Q: What does r²SCAN give for tetragonal SnLaP2 in P4/mmm (remark: doubtful)?
A: The density of states within about 0.4 eV of the Fermi level is 0.345 states/eV per atom.

Q: What does GGA-PBEsol give for rhombohedral Sr3V2O8 (strontium orthovanadate) in R-3m (-3.6% biaxial strain in the (0001) plane)?
A: The computed band gap is 3.7 eV.
In the lab, unstrained Sr3V2O8 (R-3m) shows a band gap of 3.75 eV (powder, UV-vis diffuse reflectance).

Task: estimate the HISS result for tetragonal PdZr2As3 in P-4m2.
Answer: density of states within about 0.4 eV of the Fermi level 0.285 states/eV per atom

Q: What does HSE give for Cu2In in I4/mmm?
A: The density of states within about 0.2 eV of the Fermi level is 0.176 states/eV per atom and the mean Fermi velocity is 14.87 10⁵ m/s.

Q: What does ωB97X give for tetragonal TaScSr2O6 in P4/mmm (on the lattice of Ba2ScTaO6)?
A: The computed band gap is 9.6 eV.

Q: What does EAM (force field) give for body-centered cubic sodium (-0.75% biaxial strain in the (111) plane)?
A: The energy relative to the unstrained cell is 0.227 meV/atom and the mean in-plane stress, positive in tension is -0.124 GPa.

Task: estimate the GGA-PBEsol result for Al4BAs3Sb2 in Cm.
Answer: computed smallest direct gap 0.637 eV

Q: What does r²SCAN give for rhombohedral Zn4BeSeTe4 in R3m?
A: The computed smallest direct gap is 1.362 eV.

Task: estimate the r²SCAN result for orthorhombic Ba2As2O7 (barium pyroarsenate) in Imma.
Answer: lowest optical phonon at the zone centre (negative if imaginary) -169.6 cm⁻¹

Q: What does r²SCAN give for cubic Cu3Ni in Pm-3m (on the lattice of NiPt3) (remark: doubtful)?
A: The density of states within about 0.2 eV of the Fermi level is 0.611 states/eV per atom and the mean Fermi velocity is 3.710 10⁵ m/s.

Task: estimate the PET-MAD-S 1.6 (machine-learned potential) result for trigonal Sn7Ge3PbSi in P3m1.
Answer: elastic Debye temperature 209.5 K

Task: estimate the HSE result for KTlI2 in R3m (+3% uniaxial strain along [11-20]).
Answer: volume 46 Å³/atom